Simulation summary

1. CsFH in C2/m, No. 12, uniaxial [100] strain of +1.5%: vdW-DF3-opt1 average volume per atom 21.8 Å³ per atom
2. CuPbS7Y3 in P63, No. 173: DFT-HSE06 average volume per atom 21.6 Å³ per atom
3. AlNbTiW in I-4m2, No. 119: SevenNet-0 (machine-learned potential) average volume per atom 16.5 Å³ per atom
4. SrYAgSe3 in Cmcm: r2SCAN-L average volume per atom 25.7 Å³ per atom
5. BaGa3Pt in I4mm, No. 107: DFT-r2SCAN average volume per atom 21.8 Å³ per atom
6. Al3CaIr2 in P4/mmm, No. 123: TM average volume per atom 16.2 Å³ per atom
7. cubic mercury telluride in F-43m, No. 216, ε_biax = +2.4% in the (001) plane: PET-MAD-S 1.6+D3(BJ) (machine-learned potential) average volume per atom 35.2 Å³ per atom; vs lab value: unstrained HgTe (F-43m): volume 33.85 Å³/atom (diffraction)
8. ordered WGe0.5Si1.5 in P4/mmm, No. 123: DFT-HSE06 average volume per atom 13.8 Å³ per atom
9. Al2B3N5 in R3m: DFT-r2SCAN average volume per atom 7.7 Å³ per atom
10. In2N3Sc in P-3m1, No. 164: DFT-PBEsol average volume per atom 12.1 Å³ per atom
11. gold in Im-3m, No. 229: EAM (force field) average volume per atom 17.3 Å³ per atom; vs lab value: Au (Fm-3m): volume 16.88 Å³/atom (293 K, diffraction)
12. MnRh2Al3 in P4/mmm, -1.5% biaxial strain in the (001) plane: HISS average volume per atom 13.6 Å³ per atom
13. Cu10InSn in C2/m, No. 12: HSE12s average volume per atom 13.7 Å³ per atom
14. LuAlSi in I41md: r2SCAN+SOC average volume per atom 19.1 Å³ per atom
15. GeLa3S2 in Immm, No. 71: DFT-PBEsol average volume per atom 26.2 Å³ per atom
16. InAlSb2 in C222: DFT-PBEsol average volume per atom 24.9 Å³ per atom
17. C2Cr2Nb in R-3m, No. 166: SevenNet-l3i5 (machine-learned potential) average volume per atom 10.6 Å³ per atom
18. AlPdSn in F-43m, No. 216: PET-OMat-S (machine-learned potential) average volume per atom 20.2 Å³ per atom
19. ordered In0.75Al0.25P0.5As0.5 in R3m, No. 160: DFT-HSE06 average volume per atom 25.6 Å³ per atom
20. AsF5KORb in Imm2, No. 44: r2SCAN+D4 average volume per atom 16.2 Å³ per atom
21. ordered Cs0.5K0.25Rb0.25CaSb in I4mm, No. 107, uniaxial [100] strain of -0.5%: MACE-MPA-0 (machine-learned potential) average volume per atom 41.0 Å³ per atom
22. AlCuPdZr in F-43m, No. 216: PET-MAD-S 1.6 (machine-learned potential) average volume per atom 15.8 Å³ per atom
23. AlAs2B in R3m, No. 160, ε_biax = -2% in the (0001) plane: DFT-PBEsol average volume per atom 17.6 Å³ per atom
24. TiMoSe2Te2 in P-6m2: rVV10 average volume per atom 24.5 Å³ per atom